Computed values

Within GAM, CuCrSe4 (P2/m, No. 10) (at the lattice parameters of CrAuSe4) is found to have a total magnetic moment per atom of 0.00 μB/atom. Within DFT (LDA), AgYTe2 (P212121, No. 19) is found to have a heat of formation of -0.92 eV per atom. Within SevenNet-0+D3(BJ) (machine-learned potential), scheelite NbLuO4 (I41/a, No. 88) (remark: doubtful: the cell is unstable against strain in DFT) is found to have an elastic stiffness coefficient c11 of 272.3 GPa, an elastic stiffness coefficient c12 of 118.3 GPa, an elastic stiffness coefficient c13 of 73.78 GPa, an elastic stiffness coefficient c33 of 229.4 GPa and an elastic stiffness coefficient c44 of 38.67 GPa. Within PET-OMat-S (machine-learned potential), IrAgLi2Cl6 (P-3m1, No. 164) (remark: without LO-TO splitting) is found to have a maximum zone-center phonon frequency (no LO-TO splitting) of 344 cm^-1. Within DFT-HSE06, Ni2CoIrSi2 (P4mm, No. 99) is found to have a total magnetic moment per atom of 0.29 μB/atom. Within HISS, B2 RuZr is found to have a calculated bandgap of 0.00 eV. Within r2SCAN+D3(BJ)+SOC, AuGa4AlSb6 (P3m1) is found to have a calculated bandgap of 0.00 eV. L10 IrTa (+1.5% uniaxial strain parallel to [100]) was studied in DFT-HSE06, where its calculated bandgap equals 0.00 eV. GeNb2SiSb2 (P-4m2, No. 115) was studied in PET-OMat-S (machine-learned potential) (remark: without LO-TO splitting), where its maximum zone-center phonon frequency (no LO-TO splitting) equals 302 cm^-1. Within DFT-PBEsol, AlSc2Y3N6 (Cmmm, No. 65) is found to have an atomic volume of 12.6 Å³/atom. Sn4InCo (P4/mmm, No. 123) was studied in DFT (LDA), where its calculated bandgap equals 0.00 eV. Within DFT-r2SCAN, Al2GaN3 (P63mc, No. 186) (biaxially strained by -1% in the (0001) plane) is found to have a lowest optical-branch frequency at the BZ center (negative for an imaginary mode) of 80.75 cm^-1, an average lattice thermal conductivity at room temperature of 176.5 W/mK, a lattice contribution to the thermal conductivity normal to the c axis at room temperature of 211.8 W/mK, a c-axis phonon thermal conductivity κph at room temperature of 106.1 W/mK and a directionally averaged lattice thermal conductivity at room temperature without isotope scattering of 186.3 W/mK. YScIn6 (P4/mmm) was studied in optB88-vdW, where its atomic volume equals 24.4 Å³/atom. Zn2Mg2CsAs3 (Pmmm, No. 47) was studied in PET-OMAD-S+D3(BJ) (machine-learned potential), where its Voigt–Reuss–Hill shear modulus equals 24.51 GPa, its E_VRH equals 60.50 GPa, its Poisson's ratio (Hill) equals 0.234, its speed of sound (longitudinal, polycrystalline) equals 3.796 km/s, its transverse acoustic velocity vT in polycrystalline form equals 2.236 km/s and its Debye temperature from elastic constants equals 260.4 K. Within r2SCAN+rVV10, PtTiGe (P-6m2, No. 187) is found to have an atomic volume of 15.2 Å³/atom. Within DFT-PBEsol, BeCd4Te5 (Imm2, No. 44) (remark: doubtful) is found to have a static dielectric constant ε0 of 11.5. LaO (Fddd) was studied in HSE03 (remark: doubtful: the average over energy may be far from the value at the Fermi level itself, and can even change the other way), where its electronic DOS in a window of about ±0.4 eV centered on the Fermi energy equals 0.326 states/eV per atom. HgSnSe2 (P63mc, No. 186) was studied in r2SCAN+rVV10, where its density equals 6.524 g/cc, its mean nearest-neighbor separation equals 2.673 Å, its unit-cell parameter a equals 4.170 Å, its c lattice constant equals 16.13 Å and its average Hg-site bond length (3 nearest neighbors) equals 2.589 Å. Within DFT-PBEsol, Ga3Rh2Y (P6/mmm, No. 191) is found to have a heat of formation of -0.76 eV per atom. Sc4Ti2MgZnN2 (I4/mmm) was studied in DFT-PBEsol, where its transverse acoustic velocity vT in polycrystalline form equals 4.660 km/s and its Debye temperature from elastic constants equals 608.6 K. AlGa3AsSb3 (Pmm2, No. 25) was studied in PET-OMat-S (machine-learned potential) (remark: without LO-TO splitting), where its maximum zone-center phonon frequency (no LO-TO splitting) equals 317 cm^-1. Within DFT-r2SCAN, alpha-B (R-3m) (+2.4% biaxial strain in the (0001) plane) is found to have a unit-cell parameter a of 5.016 Å, a c lattice constant of 12.48 Å, a density of 2.377 g/cc, a mean nearest-neighbor separation of 1.733 Å, a minimum distance from B to its nearest neighbors of 1.675 Å and a longest B bond length in the first coordination shell of 2.098 Å. Experiment gives unstrained B (R-3m) a = 4.907, c = 12.566 Å (X-ray diffraction). Experiment gives unstrained B (β, R-3m) a density of 2.34 g/cm³ (single crystal, 293 K). PtRu (P4/mmm, No. 123) ([100]–[001] shear strain: +5.4%) was studied in DFT-PBEsol, where its electronic DOS in a window of about ±0.2 eV centered on the Fermi energy equals 1.361 states/eV per atom, its average Fermi velocity equals 4.724 10⁵ m/s, its energy difference ΔE with respect to the unstrained lattice equals 29.49 meV atom⁻¹ and its shear stress τ equals 12.04 GPa. HgCrF6 (R-3) was studied in DFT-PBEsol, where its electronic DOS in a window of about ±0.2 eV centered on the Fermi energy equals 0.820 states/eV per atom, its spin polarization ratio near the Fermi energy equals 100 % and its largest local spin magnetic moment μ_spin equals 1.689 μ_B.